DFT results

ordered K$_{0.5}$Na$_{0.5}$HgF$_3$ (space group Pmc2$_1$) was studied in r2SCAN, where its signed distance to the hull of all other phases (positive above) equals 28 meV atom⁻¹. Within r2SCAN+rVV10, AcPaO$_4$ (space group R-3m) is found to have a density of 9.78 g/cm³, a signed distance to the hull of all other phases (positive above) of -126 meV atom⁻¹ and a crystal binding energy relative to isolated atoms of 7.68 eV/atom. Pd$_3$Tl (space group I4/mmm) was studied in PBE, where its net spin moment equals 0.00 Bohr magnetons per atom. Cs$_2$PtI$_4$ (space group P4/mmm) was studied in r2SCAN+rVV10, where its density equals 4.71 g/cm³, its signed distance to the hull of all other phases (positive above) equals 72 meV atom⁻¹ and its crystal binding energy relative to isolated atoms equals 2.99 eV/atom. Li2Ca3S4 (space group C2/c) was studied in HSE06, where its calculated smallest direct gap equals 4.43 eV. Within band alignment in G0W0 (on r2SCAN's bands), an ordered Hg$_{0.5}$Zn$_{0.5}$PoO$_3$(01-12) slab (space group R3) is found to have an IP (G0W0) of 6.14 eV and a G0W0 electron affinity of the most stable surface of 2.68 eV. MgAl$_6$SiC$_4$O$_4$ (space group P3m1) was studied in an optimally tuned hybrid, where its calculated band-gap energy equals 3.35 eV. Within r2SCAN, MgGa$_2$S$_4$ (space group I-4) is found to have a density of 3.12 g/cm³, a signed distance to the hull of all other phases (positive above) of 6 meV atom⁻¹ and a crystal binding energy relative to isolated atoms of 3.82 eV/atom. Within VASP (PBEsol with hybrid band edges), Cu2O, doped with 10^18 cm⁻³ Li and 10^20 cm⁻³ Ag, grown at 688 °C with anion share 1 is found to have an acceptor ionization energy of 0.145 eV and a supersaturation in energy terms of -0.111 eV. Sb in Cu at 365 °C and −1.5 GPa was studied in PBEsol energies in the five-frequency model (remark: positive pressure is hydrostatic tension), where its E$_a$ for solute diffusion equals 1.80 eV. LiScO$_2$ (space group I4$_1$/amd) was studied in r2SCAN, where its cell volume per atom equals 10.1 Å³/atom. Within r2SCAN+rVV10, TaNbO2N2 (space group P-1) is found to have a density of 8.70 g/cm³, a signed distance to the hull of all other phases (positive above) of 0 meV atom⁻¹ and a crystal binding energy relative to isolated atoms of 7.22 eV/atom. −2% strained Si(111) with a mixed 2:1 CH$_3$/Br termination was studied in PBEsol (remark: counted from the hydrogen-terminated face), where its surface stress change equals -0.348 N/m. Within r2SCAN+rVV10, Pd$_3$ThSe$_4$ (space group Pm-3n) is found to have a density of 8.36 g/cm³, a signed distance to the hull of all other phases (positive above) of 33 meV atom⁻¹, a crystal binding energy relative to isolated atoms of 4.75 eV/atom and a DOS at E$_F$ of 0.33 per eV per atom. Within r2SCAN, a BaPtAl(210) slab (space group P2$_1$3) is found to have a work function of 2.96 eV. A neutral O vacancy in pabstite (BaSnSi3O9) was studied in r2SCAN, where its change in net spin moment caused by a single vacancy equals 0.00 μB. Ca$_3$GeO$_5$ (space group Pmn2$_1$) was studied in r2SCAN, where its net spin moment equals 0.00 Bohr magnetons per atom. YGa (space group Pm-3m) was studied in r2SCAN, where its cell volume per atom equals 22.7 Å³/atom. Experimentally, YGa (Cmcm) has a volume of 23.79 Å³/atom (diffraction). LaMg$_3$Ru$_2$ (space group P6/mmm) was studied in r2SCAN, where its density equals 5.64 g/cm³, its signed distance to the hull of all other phases (positive above) equals 260 meV atom⁻¹, its crystal binding energy relative to isolated atoms equals 3.54 eV/atom and its DOS at E$_F$ equals 0.74 per eV per atom. La$_3$SbS$_3$ (space group R3c) was studied in r2SCAN+rVV10, where its net spin moment equals 0.00 Bohr magnetons per atom. Within r2SCAN, D022 VNi3 (space group I4/mmm) is found to have a density of 8.68 g/cm³, a signed distance to the hull of all other phases (positive above) of -47 meV atom⁻¹, a crystal binding energy relative to isolated atoms of 4.88 eV/atom and a DOS at E$_F$ of 0.55 per eV per atom. Within optB86b-vdW, γ-SnF2 (space group P41212) is found to have a ΔH$_f$ of -2.36 eV/atom. As measured, SnF2 (C2/c) has a formation enthalpy of -648.5 kJ/mol (298.15 K). Al Σ5(210) with two Ni was studied in our DFT code (PBE), where its GB energy equals -0.255 J m⁻², its W$_{sep}$ equals 2.04 J m⁻² and its grain boundary expansion equals 0.596 angstrom. CsTl$_3$Cl$_4$ (space group Im-3m) was studied in r2SCAN+rVV10, where its net spin moment equals 0.00 Bohr magnetons per atom. The (100) surface of AcPd2Si2 (space group I4/mmm) was studied in r2SCAN, where its work function equals 3.77 eV. half-Heusler YNiSb was studied in r2SCAN+rVV10, where its cell volume per atom equals 20.9 Å³/atom. In the lab, it shows a volume of 20.96 Å³/atom (diffraction). Within r2SCAN+rVV10, a m-GaTe(20-1) slab is found to have an ionization potential of 5.17 eV. Experimentally, GaTe (C2/m) has an ionisation energy of 4.95 eV. Within PBE, HO–Si–NH–Si(O)–OCH3 dimers at −2% strain is found to have an ionization potential (IP) of 3.51 eV. Within r2SCAN, Ba$_5$Nb$_2$O$_{10}$ (space group P1) is found to have a cell volume per atom of 20.1 Å³/atom. Within PBEsol, ZrNb$_4$Sn$_2$Si (space group I4/mcm) is found to have a calculated band-gap energy of 0.00 eV. Within RPBE, SrYS$_2$ (space group R-3m) (compare: mixture) is found to have a V$_0$ (RPBE) of 24.62 Å³/atom and an energy of formation E$_f$ at the RPBE level of -1.955 eV/atom. Within PBE, SrCu$_4$As$_2$ (space group R-3m) is found to have a cell volume per atom of 17.3 Å³/atom. As measured, it has a volume of 17.08 Å³/atom (diffraction).